First-principles data

According to HSE06, ordered Mg0.5Cd0.5SeO3 [P21/c] has a calculated energy band gap of 5.22 eV. According to HSE06, BaTiS3 [Cmc21] has a calculated E_g (direct) of 0.56 eV. In experiments on BaTiS3 (hexagonal, P63cm), the band gap is 0.3 eV (approximate value). At the PBE level, beta-MnO2 [P42/mnm] shows a calculated E_g (direct) of 0.37 eV. Experiment gives MnO2 (P42/mnm) a band gap of 0.26 eV (powder). According to PBE, ordered Cs0.2Li0.8F [P-42m] has a mass density of 2.79 g/cc, a formation energy ΔE_cp relative to the most competing phases of 61 meV atom⁻¹ and a cohesive energy of 4.13 eV atom⁻¹. According to r2SCAN+U, Co2SiO4 [I-42d] has a magnetic moment per atom of 0.00 μB per atom. According to r2SCAN+D4, (C6O2Cl4)(Cl2) [C2/m] has a V/N of 19.3 Å³ per atom. At the TASK level, MnTaAsO2 [Cmcm] shows a calculated energy band gap of 0.34 eV. At the r²SCAN level, Mn2C [P-3m1] shows a magnetic moment per atom of 1.70 μB per atom.